{"formula": "ordered SnSe0.8S0.2", "sg": "R3m, #160", "xc": "HSE06", "theoretical energy gap [eV]": 0.24}
{"formula": "TlAgBi2Se4", "sg": "R-3m", "xc": "r2SCAN+rVV10", "bulk elastic modulus [GPa]": 52}
{"formula": "CsScHf7O16", "sg": "P1, #1", "case": "temperature: 300", "xc": "Boltzmann equation in r2SCAN", "Tr(κL)/3 at 300 K from DFT (r2SCAN) and the Boltzmann transport equation [W/m·K]": 5.49, "lattice contribution to the thermal conductivity along the least conducting axis at 300 K, calculated by solving the BTE with the r²SCAN functional [W/m·K]": 3.32, "max-to-min anisotropy ratio of the phonon thermal conductivity at 300 K from r²SCAN BTE calculations": 2.87, "average frequency-normalised phonon linewidth at 300 K (Boltzmann transport, r2SCAN) [%]": 1.66, "relative coherence contribution to the lattice thermal conductivity at 300 K (BTE, r2SCAN) [%]": 6.06}
{"formula": "CuPtO2", "sg": "Pmna", "case": "temperature: 300", "xc": "Boltzmann equation in r2SCAN+U", "remark": "without scattering by spins", "average lattice thermal conductivity at 300 K (r2SCAN+U) [W/m·K]": 51.7, "minimum over directions of the lattice thermal conductivity κl at 300 K from Boltzmann transport using r2SCAN with a Hubbard U correction [W/m·K]": 42.03, "ratio of maximum to minimum directional lattice thermal conductivity at 300 K from the Boltzmann transport equation with r2SCAN+U": 1.37}
{"formula": "rhombohedral bismuth triiodide", "xc": "HSE06", "theoretical energy gap [eV]": 3.11, "experimental value": "band gap = 1.67 eV"}
{"formula": "Ba2ZnTaO6", "sg": "Fm-3m, #225", "xc": "r2SCAN+rVV10", "calculated density [g/cm^3]": 7.63, "energy relative to competing phases [meV per atom]": 77, "cohesive energy of the solid [eV/atom]": 5.96, "density of states at the Fermi energy [per eV per atom]": 0.48}
{"formula": "Li2CuAlP2", "sg": "P-4m2, #115", "case": "temperature: 300", "xc": "Boltzmann equation in PET-MAD, on a structure that the potential relaxed and DFT didn't", "isotropic average of the lattice thermal conductivity κl at 300 K from MLP-based BTE calculations [W/m·K]": 3.61, "phonon thermal conductivity in the direction of highest conductivity at 300 K from Boltzmann transport calculations with an ML potential [W/m·K]": 3.98, "lowest directional lattice thermal conductivity at 300 K from the Boltzmann transport equation with a machine-learning interatomic potential [W/m·K]": 2.86, "ratio of κL along the most conductive direction to that along the least conductive at 300 K (Boltzmann transport, ML interatomic potential)": 1.39, "isotopically pure mean κL at 300 K (MLIP, BTE) [W/m·K]": 3.68, "average phonon linewidth as a percentage of frequency at 300 K from a BTE calculation with a machine learning potential (MLP) [%]": 2.60}
{"formula": "NaSrTaWO6", "sg": "P4mm, #99", "xc": "r2SCAN", "calculated density [g/cm^3]": 7.63, "energy relative to competing phases [meV per atom]": 83, "cohesive energy of the solid [eV/atom]": 6.33, "density of states at the Fermi energy [per eV per atom]": 0.21}
{"formula": "PdScTe", "sg": "Pnma, #62", "case": "(111) surface", "xc": "r2SCAN", "electron work function [eV]": 4.02}
{"formula": "ScZrN2", "sg": "P4/mmm, #123", "xc": "r2SCAN", "net magnetization [μ_B/atom]": 0.00}
{"formula": "Cu2BeGeS4", "sg": "I-42m, #121", "xc": "HSE06", "theoretical energy gap [eV]": 1.65}
{"formula": "In4Se3", "sg": "Pnnm", "xc": "r2SCAN", "elastic shear modulus [GPa]": 16, "tensile modulus [GPa]": 41, "experimental value": "Young's modulus = 47 GPa (ultrasonic pulse-echo)"}
{"formula": "Ca3NdTbTe2Se3", "sg": "R3m, #160", "xc": "r2SCAN+rVV10, from the optical spectrum", "ħω_p (Drude) [eV]": 1.57}
{"formula": "KAuS", "sg": "Ccc2, #37", "case": "(100) surface", "xc": "r2SCAN", "remark": "may be polar", "surface energy [J/m²]": 0.42}
{"formula": "vanadium monoxide (VO)", "sg": "Cmcm, #63", "xc": "HSE06", "phonon mean free path at 50% cumulative lattice thermal conductivity at 300 K (BTE, HSE06) [nm]": 48.7, "four-phonon scattering rate normalized to the total rate for heat-carrying phonons at 300 K (BTE at the HSE06 level) [%]": 4.0}
{"formula": "SrBeSi", "sg": "P6_3/mmc, #194", "case": "(10-12) surface", "xc": "r2SCAN", "surface energy [J/m²]": 0.98}